Simulation summary

We ran SevenNet-l3i5 (machine-learned potential) on Cd7S3Se2Te2 (Imm2) (-1% biaxial strain in the (010) plane) and found that its strain energy E_s is 1.235 meV atom⁻¹ and its mean in-plane stress (negative in compression) is -0.662 GPa.
When S8Ti5 (#12) (biaxial ε_∥ = +2.4%, (001) plane) is calculated with revPBE, the average DOS within approximately ±0.4 eV of the Fermi level is 0.630 states/eV per atom.
We ran PBEsol on O6PbRu2Sr (#44) (using the BaSrRu2O6 cell parameters) and found that its mean nearest-neighbor separation is 2.101 Å and its mean distance d_avg of the 12 nearest atoms from the Pb site is 2.805 Å.
We ran PET-OMat-S (machine-learned potential) on Si7Sn (#115) and found that its elastic stiffness coefficient c44 is 59.81 GPa, its Poisson's ratio ν_H in the Hill approximation is 0.235, its Vickers hardness predicted by an empirical model is 7.487 GPa, its longitudinal sound velocity v_l (polycrystalline) is 6.944 km/s, its S-wave velocity of the polycrystalline material is 4.088 km/s and its Debye temperature from elastic wave velocities is 480.9 K.
We ran r2SCAN+rVV10 on ScIn3O6 (P-3m1) and found that its calculated minimum direct band gap is 1.853 eV.
When Fe5Pt3 (#229) is calculated with PBE, the average volume per atom is 13.8 Å³ per atom.
When C2GeTi3 (#194) is calculated with WC, the average DOS within approximately ±0.4 eV of the Fermi level is 0.319 states/eV per atom.
When MoCrB8 (C2/m) is calculated with PET-OMat-S (machine-learned potential), the lowest zone-center optical phonon frequency (negative if imaginary) is 227.5 1/cm.
We ran PBE on Co2FeNi4 (#166) and found that its E_form is 0.00 eV atom⁻¹.
We ran MACE-MPA-0+D3(BJ) (machine-learned potential) on Lu2NbO8Ta (#3) (uniaxial [100] strain of -2.25%) and found that its average volume per atom is 11.7 Å³ per atom.
We ran PET-OMAD-S (machine-learned potential) on Ge2PbSi (#115) (P222 configuration) and found that its configurational energy (P-4m2 ordering taken as zero) is -0.254 meV atom⁻¹.
We ran MACE-MPA-0 (machine-learned potential) on InTe (Pnnm) (remark: doubtful: it relaxed to a cell whose proportions differ from the given one's by over 8%) and found that its lowest zone-center optical phonon frequency (negative if imaginary) is 26.86 1/cm.
We ran EAM (force field) on Ni3Pd (#187) and found that its arithmetic mean of the Voigt and Reuss shear moduli is 54.99 GPa, its polycrystalline Young's modulus (Hill) is 146.0 GPa, its elastic stiffness coefficient c11 is 240.2 GPa, its elastic stiffness coefficient c12 is 124.6 GPa, its elastic stiffness coefficient c13 is 79.19 GPa and its elastic stiffness coefficient c33 is 228.0 GPa.
We ran r2SCAN on O6SnSr2Ti (#225) (remark: doubtful: it includes the strain energy of another functional's geometry) and found that its relative total energy (P4/mmm phase taken as zero) is -8.29 meV atom⁻¹.
When tetragonal K2SnCl6 (P4/mnc) is calculated with PBE (remark: doubtful), the hole effective mass (harmonic mean over directions) is 1.839 m_e.
When Cs4F12PtRu (#164) is calculated with HSE06+D3(BJ), the magnetic moment per atom is 0.11 μB/atom.
When unstrained Ga3O7P (R3m) is measured, the volume is 11.06 Å³/atom (293 K, diffraction). We ran PET-OMAD-S (machine-learned potential) on Ga3O7P (#160) (biaxial ε_∥ = +3%, (0001) plane) and found that its average volume per atom is 11.5 Å³ per atom.
We ran PBE on Al3Ga2N6Y (#156) and found that its average electron effective mass is 0.24 m_e.
We ran PBEsol on BaCaO2 (R-3m) and found that its density is 3.574 g/cm³, its mean nearest-neighbor separation is 2.233 Å, its lattice parameter along the a axis is 4.030 Å, its cell parameter along the c axis is 20.75 Å and its mean distance d_avg of the 2 nearest atoms from the Ca site is 2.075 Å.
When Mn2STe (#166) (uniaxial [0001] strain of +1.2%) is calculated with PBEsol, the average electron speed at the Fermi level is 2.132 10⁵ m/s, the maximum spin magnetic moment on a single atom is 3.713 μ_B, the strain energy E_s is 0.490 meV atom⁻¹ and the uniaxial normal stress (compression negative) is 0.747 GPa.
We ran PET-OMAD-S (machine-learned potential) on Ba3GeSe4 (#123) and found that its average volume per atom is 32.4 Å³ per atom.
We ran PET-OMAD-S (machine-learned potential) on Al2InO6Sc (#146) and found that its average volume per atom is 10.0 Å³ per atom.
We ran PW91 on CGe2Sn (#187) and found that its calculated E_g is 0.00 eV.
Experimentally, unstrained LaPt5 (P6/mmm) has a volume of 18.42 Å³/atom (diffraction). When LaPt5 (P6/mmm) (-1.6% uniaxial strain along [1-100]) is calculated with r2SCAN, the average volume per atom is 18.6 Å³ per atom.
Measurements on InNi2 (P63/mmc) find a volume of 12.97 Å³/atom (diffraction). We ran MACE-MPA-0 (machine-learned potential) on B82 InNi2 and found that its average volume per atom is 14.1 Å³ per atom.
Experiment gives Ag3Sb (Pmm2) a volume of 18.69 Å³/atom (diffraction). When dyscrasite (Ag3Sb) (#25) is calculated with MACE-MPA-0 (machine-learned potential), the average volume per atom is 20.2 Å³ per atom.
We ran MACE-MPA-0 (machine-learned potential) on TiV (#141) and found that its bulk modulus B is 101 GPa.
When GeO4Si (#44) (under an applied pressure of 7.5 GPa) is calculated with r2SCAN, the longest Ge bond length in the first coordination shell is 1.741 Å and the volume strain ε_V is -17.07 %.
When CsCl-type nickel monoaluminide is calculated with PBE, the average DOS within approximately ±0.2 eV of the Fermi level is 0.422 states/eV per atom and the average electron speed at the Fermi level is 7.313 10⁵ m/s.
Experiment gives unstrained CdTe (F-43m) a highest zone-centre phonon of 141 cm⁻¹ (Raman scattering). We ran Stillinger-Weber (force field) on cadmium telluride (ε_biax = +1% in the (110) plane, all other strains zero) (remark: without LO-TO splitting) and found that its highest optical phonon frequency at Γ is 167 1/cm.
We ran PBEsol+D3(BJ) on Al4AsPSb2 (#6) and found that its hole effective mass (harmonic mean over directions) is 0.208 m_e.
Measurements on BiSCl (Pnma) find a band gap of 1.89 eV (SbSI type). When demicheleite-(Cl) (bismuth sulfochloride) is calculated with HSE06@PBE, the calculated minimum direct band gap is 2.515 eV.